DFT results

monoclinic HfPtS<sub>3</sub>Se in Cm, no. 8 by DFT-HSE06 → computed minimum direct energy gap 1.371 eV
MgCd2ZnTe4 in R3m by PBE0 → computed minimum direct energy gap 2.384 eV
rock-salt PbSe in Fm-3m, -1% biaxial strain in the (110) plane by TASK → computed minimum direct energy gap 1.281 eV; vs measured: unstrained PbSe (rocksalt, Fm-3m): smallest direct gap = 0.29 eV (300 K)
triclinic CsNbOBrCl<sub>3</sub> in P1, no. 1, on the lattice of CsVOBrCl3 by DD-r2SCANH → computed minimum direct energy gap 4.756 eV
triclinic Na<sub>2</sub>InYIBr<sub>5</sub> in P1, no. 1, on the lattice of Na2InSbIBr5 by mBEEF → computed minimum direct energy gap 3.666 eV
monoclinic Ag<sub>2</sub>In<sub>2</sub>SeS<sub>3</sub> in C2, no. 5, +0.5% biaxial strain in the (001) plane by GW (G0W0 from PBE) → computed minimum direct energy gap 0.998 eV
rhombohedral In<sub>2</sub>Al<sub>2</sub>PSb<sub>3</sub> in R3m, no. 160, -2% biaxial strain in the (0001) plane by MVS → computed minimum direct energy gap 0.397 eV
monoclinic Ga<sub>2</sub>AlN<sub>2</sub>P in Cm, no. 8 by vdW-DF3-opt2 → computed minimum direct energy gap 0.372 eV
chalcopyrite zinc tin antimonide, -3% uniaxial strain along [110], other dimensions held by mBJ → computed minimum direct energy gap 0.377 eV; vs measured: unstrained ZnSnSb2 (chalcopyrite, I-42d): band gap = 0.4 eV (298 K)
rhombohedral PtSSe in R-3m, no. 166, +5.4% shear strain between [1-100] and [0001] by sX-LDA (remark: doubtful: the gap is so narrow that the bands may be crossed or inverted) → computed minimum direct energy gap 0.882 eV
Ra2MgSeO6 in Fm-3m by DFT-HSE06 → computed minimum direct energy gap 2.523 eV, Hill-averaged shear modulus G<sub>H</sub> 56.57 GPa, E<sub>Hill</sub> 147.0 GPa, elastic stiffness constant C<sub>11</sub> 152.0 GPa, elastic stiffness constant C<sub>12</sub> 106.9 GPa, elastic stiffness constant C<sub>44</sub> 102.8 GPa
tetragonal Zn<sub>4</sub>SSe<sub>2</sub>Te in I-42m, no. 121 by AM05+U → computed minimum direct energy gap 1.860 eV
MgTiN2 in I41/amd by DFT-HSE06 → computed minimum direct energy gap 0.756 eV
FeSi2 in P42/mnm by rVV10 → computed minimum direct energy gap 0.984 eV; vs measured: FeSi2 (beta, Cmce): smallest direct gap = 0.85 eV (optical)
K2CsI2Br in Immm by TASK → computed minimum direct energy gap 7.008 eV
rhombohedral CoIr<sub>3</sub>Sb<sub>4</sub>Te<sub>4</sub> in R3, no. 146, -2.4% biaxial strain in the (0001) plane by HSE03 → computed minimum direct energy gap 1.173 eV
Al2PSb in R3m by WC → computed minimum direct energy gap 0.375 eV
tetragonal La<sub>3</sub>O<sub>4</sub>I in P4/mmm, no. 123 by DD-PBE0+SOC → computed minimum direct energy gap 4.593 eV
Ba2LaNbO6 in C2/m by HISS → computed minimum direct energy gap 5.410 eV
Cd5Se4Te in R3m by DFT-r2SCAN → computed minimum direct energy gap 0.466 eV; vs measured: CdSe0.8Te0.2 (alloy, P63mc): band gap = 1.56 eV (film, optical absorption)
SnPtS2TeSe in C2/m, +2.4% uniaxial strain along [010], other dimensions held by N12-SX → computed minimum direct energy gap 1.194 eV
tetragonal SnGeSi<sub>6</sub> in P-42m, no. 111, -2.4% biaxial strain in the (001) plane by DFT-HSE06 → computed minimum direct energy gap 0.430 eV
orthorhombic SrO<sub>4</sub>Br<sub>2</sub> in Ccce, no. 68 by DD-RSH-CAM → computed minimum direct energy gap 5.698 eV
monoclinic Ge<sub>7</sub>Si in Cm, no. 8, +4.5% shear strain between [100] and [010] by HISS+SOC → computed minimum direct energy gap 1.029 eV, E<sub>strain</sub> 7.501 meV per atom, τ<sub>shear</sub> 2.418 GPa